Calculated properties

According to N12, BaSr3Ni4Si4 in I4mm (at 1 GPa) has a volume per atom of 22.2 Å³ per atom.

According to OFR2, PbZnCd2Se2Te2 in Cm has a theoretical band-gap energy of 1.11 eV.

According to r2SCAN+rVV10+SOC, NbMo in Amm2 has a DOS near EF (about ±0.2 eV) of 0.630 states/eV per atom.

According to r2SCAN+D3(BJ), Na₇TaO₆ in R3 has a theoretical band-gap energy of 3.38 eV.

At the r2SCAN+rVV10 level, Mo₃TeS₈ in R-3m shows a DOS near EF (about ±0.4 eV) of 0.462 states/eV per atom, a spin polarisation in the vicinity of the Fermi level of 24.36 %, a highest zone-center phonon frequency of the computed cell of 352.8 cm^-1 and a maximum site-projected spin moment of 1.050 μB.

According to SCAN+rVV10, α-arsenic(III) telluride in C2/m ((001) plane strained biaxially by +2%, remaining dimensions unchanged) has a ΔE vs. the undeformed cell of 4.723 meV per atom and a half-trace of the in-plane stress tensor (compression negative) of 1.311 GPa.

According to r2SCAN meta-GGA, tellurium dioxide in Fdd2 (under biaxial strain of +2% in the (001) plane) (remark: without LO-TO splitting) has a highest-frequency Γ mode without LO–TO splitting of 758 cm^-1. Experimentally, TeO2 (P41212) has a highest zone-centre phonon of 786 cm⁻¹ (at 85 K, by Raman scattering, on a single crystal).

According to DFT (PBEsol), Ti₂CoGa in F-43m (remark: without LO-TO splitting) has a highest-frequency Γ mode without LO–TO splitting of 280 cm^-1.

At the PET-OMAD-S (machine-learned potential) level, W3Al in Pm-3n shows a formation energy of -0.03 eV per atom.

At the r2SCAN meta-GGA level, Au₂Cu₃ in R-3m shows an a of 4.887 Å, a unit cell dimension c of 10.79 Å, a volumetric mass density of 13.05 g/cc and a mean nearest-neighbour (NN) spacing of 2.521 Å.

According to HSE06 hybrid DFT, Cu₂In in C2/c ((010) plane strained biaxially by +2.4%, remaining dimensions unchanged) (remark: without LO-TO splitting) has a highest-frequency Γ mode without LO–TO splitting of 180 cm^-1.

At the HISS level, V₂CuRuNi₂Ga₂ in C222 (remark: doubtful: it relaxed to a cell whose proportions differ from the given one's by over 8%) shows a wavenumber of the lowest-lying optical phonon at the Brillouin zone centre (negative if imaginary) of 89.06 cm^-1.